DFT results

formula	space group	system	method	remark	result	experimental value
Au	Fm-3m	-	DFT-PBEsol	-	density of states N(E) averaged over approximately E$_{F}$ ± 0.2 eV 0.284 states/eV per atom; average Fermi velocity 13.36 10⁵ m/s; Hill shear modulus 23.87 GPa; Hill Young's modulus E$_{H}$ 68.51 GPa; elastic stiffness coefficient c$_{11}$ 192.8 GPa; elastic stiffness coefficient c$_{12}$ 166.1 GPa	shear modulus = 28 GPa (fcc, polycrystal), Young's modulus = 78 GPa (isotropic), C11 = 191 GPa (fcc), C12 = 166 GPa (single crystal)
TiTaAl2	I4/mmm	-	DFT-PBEsol	-	density of states N(E) averaged over approximately E$_{F}$ ± 0.2 eV 0.624 states/eV per atom; average Fermi velocity 4.293 10⁵ m/s; Hill shear modulus 73.57 GPa; Hill Young's modulus E$_{H}$ 188.6 GPa; elastic stiffness coefficient c$_{11}$ 188.6 GPa; elastic stiffness coefficient c$_{12}$ 143.0 GPa	-
B2 YZn	Pm$\bar{3}$m	-	DFT-r2SCAN	-	density of states N(E) averaged over approximately E$_{F}$ ± 0.2 eV 0.903 states/eV per atom; average Fermi velocity 3.871 10⁵ m/s; ħω_p (directional average) 4.541 eV; ρ$_{0λ}$ averaged over transport directions 11.11 10⁻¹⁶ Ω m²	-
Hf2TiC3	P-3m1	-	DFT-PBEsol	-	density of states N(E) averaged over approximately E$_{F}$ ± 0.2 eV 0.146 states/eV per atom; Hill shear modulus 184.3 GPa; Hill Young's modulus E$_{H}$ 445.6 GPa; elastic stiffness coefficient c$_{11}$ 495.7 GPa; elastic stiffness coefficient c$_{12}$ 128.5 GPa; elastic stiffness coefficient c$_{13}$ 142.4 GPa	-
tetragonal HfVB$_{2}$	P4/mmm	-	DFT-r2SCAN	-	density of states N(E) averaged over approximately E$_{F}$ ± 0.2 eV 0.355 states/eV per atom; average Fermi velocity 6.643 10⁵ m/s; Hill shear modulus 119.1 GPa; Hill Young's modulus E$_{H}$ 296.1 GPa; elastic stiffness coefficient c$_{11}$ 339.6 GPa; elastic stiffness coefficient c$_{12}$ 165.4 GPa	-
rocksalt ScSb	-	at 6 gigapascals	DFT (LDA)	-	density of states N(E) averaged over approximately E$_{F}$ ± 0.2 eV 0.181 states/eV per atom; average Fermi velocity 7.424 10⁵ m/s	-
tetragonal TaNbSi$_{4}$	P4/mmm	-	rev-vdW-DF2	-	density of states N(E) averaged over approximately E$_{F}$ ± 0.2 eV 0.284 states/eV per atom	-
bcc Na	-	-	DFT-r2SCAN	-	density of states N(E) averaged over approximately E$_{F}$ ± 0.2 eV 0.442 states/eV per atom; average Fermi velocity 11.21 10⁵ m/s; ħω_p (directional average) 6.119 eV; ρ$_{0λ}$ averaged over transport directions 14.27 10⁻¹⁶ Ω m²	plasma energy = 5.91 eV (from optical plasma edge, core polarisation neglected)
trigonal AlIrAgCu	P3m1	-	optB88-vdW	-	density of states N(E) averaged over approximately E$_{F}$ ± 0.2 eV 0.417 states/eV per atom; average Fermi velocity 6.606 10⁵ m/s	-
rhombohedral HfTaC	R3m	-	DFT-r2SCAN	-	density of states N(E) averaged over approximately E$_{F}$ ± 0.2 eV 0.585 states/eV per atom; average Fermi velocity 4.360 10⁵ m/s	-
trigonal HgBe$_{2}$P$_{2}$	P$\bar{3}$m1	-	WC	-	density of states N(E) averaged over approximately E$_{F}$ ± 0.2 eV 0.231 states/eV per atom	-
rhombohedral Ba$_{2}$N	R$\bar{3}$m	+3% (0001) biaxial strain	DFT-PBEsol	-	density of states N(E) averaged over approximately E$_{F}$ ± 0.2 eV 0.635 states/eV per atom; average Fermi velocity 2.767 10⁵ m/s; ħω_p (directional average) 2.111 eV; in-plane Drude plasma frequency 2.487 eV; intraband plasma energy for polarisation parallel to the c axis 0.996 eV; ρ$_{0λ}$ averaged over transport directions 32.67 10⁻¹⁶ Ω m²	-
hexagonal ReB$_{2}$	P6$_{3}$/mmc	+0.5% axial strain in the [0001] direction	DFT-PBE	-	density of states N(E) averaged over approximately E$_{F}$ ± 0.2 eV 0.222 states/eV per atom; strain energy E$_{s}$ 0.718 meV atom⁻¹; uniaxial stress (tension positive) 4.822 GPa	-
hcp La	P6$_{3}$/mmc	at 4 gigapascals	DFT-PBE	-	density of states N(E) averaged over approximately E$_{F}$ ± 0.2 eV 1.745 states/eV per atom; average Fermi velocity 3.561 10⁵ m/s	-
hexagonal TiAgAl$_{2}$	P$\bar{6}$m2	-	WC	-	density of states N(E) averaged over approximately E$_{F}$ ± 0.2 eV 0.462 states/eV per atom; average Fermi velocity 3.938 10⁵ m/s	-
trigonal SrAl$_{2}$Si$_{2}$	P$\bar{3}$m1	-	DFT-PBE	-	density of states N(E) averaged over approximately E$_{F}$ ± 0.2 eV 0.131 states/eV per atom	-
trigonal HfWCN	P3m1	at the lattice parameters of NbWCN	DFT-PBE	-	density of states N(E) averaged over approximately E$_{F}$ ± 0.2 eV 0.354 states/eV per atom; average Fermi velocity 3.701 10⁵ m/s	-
rocksalt LaP	Fm$\bar{3}$m	-0.75% axial strain in the [001] direction	DFT-PBEsol	-	density of states N(E) averaged over approximately E$_{F}$ ± 0.2 eV 0.114 states/eV per atom; strain energy E$_{s}$ 0.840 meV atom⁻¹; uniaxial stress (tension positive) -1.343 GPa	-
cubic YHg	Pm$\bar{3}$m	-	revPBE	-	density of states N(E) averaged over approximately E$_{F}$ ± 0.2 eV 1.070 states/eV per atom; average Fermi velocity 3.488 10⁵ m/s	-
hexagonal NbZrN$_{2}$	P$\bar{6}$m2	-	DFT-r2SCAN	-	density of states N(E) averaged over approximately E$_{F}$ ± 0.2 eV 0.375 states/eV per atom; ħω_p (directional average) 4.155 eV; in-plane Drude plasma frequency 3.439 eV; intraband plasma energy for polarisation parallel to the c axis 5.305 eV; ρ$_{0λ}$ averaged over transport directions 13.50 10⁻¹⁶ Ω m²; bulk resistivity × MFP, basal plane 19.26 10⁻¹⁶ Ω m²	-
PdTe2	P-3m1	-4.5% uniaxial strain along [11-20]	DFT-r2SCAN	-	density of states N(E) averaged over approximately E$_{F}$ ± 0.2 eV 0.451 states/eV per atom; average Fermi velocity 6.975 10⁵ m/s; ħω_p (directional average) 5.543 eV; ρ$_{0λ}$ averaged over transport directions 13.30 10⁻¹⁶ Ω m²; strain energy E$_{s}$ 12.84 meV atom⁻¹; uniaxial stress (tension positive) -3.516 GPa	PdTe2 (P-3m1): plasma energy = 4.5 eV (roughly, in the basal plane, at a low temperature, from the optical conductivity's spectral weight, on a single crystal)
B1 ZrN	-	applied [110]–[001] shear of +0.75%	DFT-r2SCAN	-	density of states N(E) averaged over approximately E$_{F}$ ± 0.2 eV 0.327 states/eV per atom; average Fermi velocity 10.36 10⁵ m/s; ħω_p (directional average) 8.906 eV; ρ$_{0λ}$ averaged over transport directions 6.632 10⁻¹⁶ Ω m²; strain energy E$_{s}$ 0.294 meV atom⁻¹; shearing stress (τ) 1.017 GPa	ZrN (Fm-3m): plasma energy = 7.66 eV (film, 295 K, Drude-Lorentz fit to published optical spectra)
Ag	-	at 20 gigapascals	DFT (LDA)	-	density of states N(E) averaged over approximately E$_{F}$ ± 0.2 eV 0.242 states/eV per atom; average Fermi velocity 14.77 10⁵ m/s; ħω_p (directional average) 9.701 eV; ρ$_{0λ}$ averaged over transport directions 7.777 10⁻¹⁶ Ω m²	Ag (Fm-3m) at ambient pressure: plasma energy = 9.2 eV (Drude fit with constant interband permittivity)
tetragonal SnCu$_{2}$	I4/mmm	-	DFT-PBE	-	density of states N(E) averaged over approximately E$_{F}$ ± 0.2 eV 0.272 states/eV per atom; average Fermi velocity 10.96 10⁵ m/s	-
tetragonal LuRu$_{2}$Si$_{2}$	I4/mmm	-	DFT (LDA)	-	density of states N(E) averaged over approximately E$_{F}$ ± 0.2 eV 0.504 states/eV per atom	-
hexagonal TaNb$_{2}$N$_{3}$	P$\bar{6}$m2	-	DFT-PBE	doubtful	density of states N(E) averaged over approximately E$_{F}$ ± 0.2 eV 0.085 states/eV per atom	-
hcp Y	P6$_{3}$/mmc	-	DFT-PBE	-	density of states N(E) averaged over approximately E$_{F}$ ± 0.2 eV 1.942 states/eV per atom; ħω_p (directional average) 4.138 eV; in-plane Drude plasma frequency 3.469 eV; intraband plasma energy for polarisation parallel to the c axis 5.226 eV; ρ$_{0λ}$ averaged over transport directions 9.874 10⁻¹⁶ Ω m²; bulk resistivity × MFP, basal plane 14.13 10⁻¹⁶ Ω m²	-
CaCu5	P6/mmm	-	DFT-PBEsol	-	density of states N(E) averaged over approximately E$_{F}$ ± 0.2 eV 0.425 states/eV per atom; ħω_p (directional average) 6.578 eV; in-plane Drude plasma frequency 5.744 eV; intraband plasma energy for polarisation parallel to the c axis 7.989 eV; ρ$_{0λ}$ averaged over transport directions 9.151 10⁻¹⁶ Ω m²; bulk resistivity × MFP, basal plane 11.29 10⁻¹⁶ Ω m²	-
cubic Li$_{2}$PdGa	F$\bar{4}$3m	-	DFT (LDA)	-	density of states N(E) averaged over approximately E$_{F}$ ± 0.2 eV 0.350 states/eV per atom; average Fermi velocity 8.782 10⁵ m/s	-
B2 YMg	Pm-3m	-	DFT-PBEsol	-	density of states N(E) averaged over approximately E$_{F}$ ± 0.2 eV 1.270 states/eV per atom; average Fermi velocity 2.931 10⁵ m/s; Hill shear modulus 21.71 GPa; Hill Young's modulus E$_{H}$ 55.83 GPa; elastic stiffness coefficient c$_{11}$ 54.45 GPa; elastic stiffness coefficient c$_{12}$ 37.88 GPa	shear modulus = 26.8 GPa (Voigt average from measured stiffnesses), C11 = 53.3 GPa, C12 = 36.4 GPa
rutile-type IrO$_{2}$	-	-	DFT-PBE	-	density of states N(E) averaged over approximately E$_{F}$ ± 0.2 eV 0.501 states/eV per atom	-
CrB-type NiB	-	-3.6% (100) biaxial strain	AM05	-	density of states N(E) averaged over approximately E$_{F}$ ± 0.2 eV 0.298 states/eV per atom; average Fermi velocity 4.265 10⁵ m/s; strain energy E$_{s}$ 27.45 meV atom⁻¹; average of the two in-plane principal stresses (tension taken as positive) -17.00 GPa	-